## AgAlS2 (silver thioaluminate) (P-4m2), at 1.5 GPa
HSE06 results
calculated band gap Eg: 2.76 eV
expt.: AgAlS2 (I-42d) at ambient pressure: band gap = 3.13 eV (single crystal, room-temperature gap)

## Cd3PbTe4 (Pmm2)
DD-RSH-CAM results
calculated band gap Eg: 1.74 eV

## ordered CdS0.25Se0.75 (Pmmm)
HSE06 results
remark: doubtful
calculated band gap Eg: 0.48 eV

## ordered Sc0.25Al0.75N (P3m1), -0.5% biaxial strain in the (0001) plane
HSE06 results
calculated band gap Eg: 4.20 eV

## NiAl (nickel monoaluminide) (P213)
PBEsol+DMFT results
calculated band gap Eg: 0.00 eV
expt.: NiAl (CsCl structure, Pm-3m): band gap = 0 eV (metallic, no gap)

## Mo2PtTi2 (I4/mmm)
vdW-DF2 results
calculated band gap Eg: 0.00 eV

## BrCl4ITl2Zr (Cm)
r²SCAN results
calculated band gap Eg: 2.86 eV

## Ag2CdSiSe4 (I-42m)
HSE06 results
calculated band gap Eg: 1.36 eV

## In6P4SbAs (Cm)
r2SCAN0 results
calculated band gap Eg: 1.27 eV

## CuGa2Sc (R-3m)
HSE06 results
calculated band gap Eg: 0.00 eV

## ordered Al2Se0.5S2.5 (Cm)
r2SCAN0 results
calculated band gap Eg: 3.03 eV

## Al2B2GaN5 (Cm)
r²SCAN results
calculated band gap Eg: 3.60 eV